* Ge5O6 (F-43m): DFT (r2SCAN) crystallographic density Dx 3.22 g cm⁻³, cohesive energy (E_coh) 4.61 eV atom⁻¹
* IrPdIn2 (Fm-3m): r2SCAN+rVV10 crystallographic density Dx 12.97 g cm⁻³, cohesive energy (E_coh) 4.69 eV atom⁻¹, DOS at the Fermi level 0.467 per eV per atom
* Sb4Te2Se (P-3m1), temperature: 300: Boltzmann equation in r2SCAN+rVV10 (remark: without scattering by electrons; metallic, and in good metals electrons carry most of the heat; the lattice part leaves out scattering by electrons, so may be too high) average lattice thermal conductivity at room temperature from the Boltzmann transport equation with r2SCAN 2.99 W/mK, lattice contribution to the thermal conductivity along the least conducting axis at room temperature, calculated by solving the BTE with the r²SCAN functional 0.36 W/mK, κ_lat anisotropy (most conductive over least conductive direction) at room temperature in r2SCAN with a dispersion correction 12.0
* Tl12CuIn13Se26 (R3): DFT (r2SCAN) crystallographic density Dx 7.08 g cm⁻³, E_hull (compound itself excluded from the hull) 40 meV atom⁻¹, cohesive energy (E_coh) 3.05 eV atom⁻¹
* WNiB2 (Pmma), (111) face, no spin: DFT (r2SCAN) work function φ 4.97 eV
* sulvanite-type Cu3VTe4, temperature: 300: Boltzmann equation in r2SCAN average lattice thermal conductivity at room temperature from the Boltzmann transport equation with r2SCAN 6.39 W/mK, lattice contribution to the thermal conductivity along the least conducting axis at room temperature, calculated by solving the BTE with the r²SCAN functional 6.39 W/mK, ratio of maximum to minimum directional lattice thermal conductivity at room temperature from the Boltzmann transport equation with the r2SCAN functional 1.00, mean fractional phonon linewidth at room temperature from r²SCAN Boltzmann transport calculations 0.82 %, relative coherence contribution to the lattice thermal conductivity at room temperature (BTE, r2SCAN) 0.79 %
* HgBe4Te2Se2 (P3m1): DFT (r2SCAN) crystallographic density Dx 5.54 g cm⁻³, E_hull (compound itself excluded from the hull) 86 meV atom⁻¹, cohesive energy (E_coh) 3.34 eV atom⁻¹
* CdIn2GeN4 (I-42m): DFT (r2SCAN) net magnetization 0.00 μB/atom
* Mg2SiO4 (I-42d): DFT (r2SCAN) net magnetization 0.00 μB/atom
* W5NiIr4 (Pmma): DFT (r2SCAN) computed band gap 0.00 eV
* AuBSe2 (Pna21), (011) surface: DFT (r2SCAN) surface energy σ 0.11 J m⁻²
* SrFe2O4 (P21): r2SCAN, at 300 K with vibrations r2SCAN volume at room temperature including vibrational effects 14.87 Å^3/atom [measured: SrFe2O4 (P21/c): volume 14.32 Å³/atom (diffraction)]
* Mg3Ga2SiO8 (P4332): hybrid DFT (HSE06) computed band gap 5.36 eV
* SrNb2O4 (Pbcm): DFT (r2SCAN) compression modulus 160 GPa
* TlCuCd2Sb2Se4S2 (I-4): DFT (r2SCAN) compression modulus 26 GPa
* Mg3Sb2 (I-42d): r2SCAN+rVV10 net magnetization 0.00 μB/atom
* TiGe2O6 (Pnnm), (310) face: DFT (r2SCAN) IP 8.07 eV
* PbGeTeS (R3m): r2SCAN+rVV10 formation enthalpy -0.31 eV atom⁻¹
* Tl2In2Ga2Te9 (P-4), temperature: 600, bands: hse06, carriers: electrons, doping: 19: phonons at Γ and the response to a field (r2SCAN) low-frequency dielectric constant used as input to AMSET 29.6, effective polar-mode energy Epo 10 meV
* ScHfInN (P63mc): DFT (r2SCAN) r2SCAN resistivity of a square wire of width 8 nm at room temperature 18.6 uOhm cm
* In2SiO5 (Pnnm): DFT (r2SCAN) BTE-calculated LTC along the a axis at room temperature using r2SCAN 4.64 W/mK, BTE-calculated b-direction phonon thermal conductivity κph at room temperature in r2SCAN 7.03 W/mK, lattice thermal conductivity along the c axis at room temperature (BTE, r2SCAN) 7.40 W/mK, phonon mean-free-path at a normalised accumulated thermal conductivity of 0.5 at room temperature (Peierls–Boltzmann equation, r²SCAN) 62.2 nm, Tr(κL)/3 of the isotopically pure material at room temperature (BTE, r2SCAN functional) 6.39 W/mK, four-phonon contribution to the total scattering rate of heat-carrying phonons at room temperature (BTE, r2SCAN) 7.2 %
* LiAgAl2Te4 (I-4): r2SCAN+rVV10 net magnetization 0.00 μB/atom
* Ti4N3 (Cmmm): linear response in r2SCAN dimensionless e-ph coupling constant 0.46
* Tm5H4F11 (P-3m1): hybrid DFT (HSE06) (remark: 4f levels left out) computed band gap 5.62 eV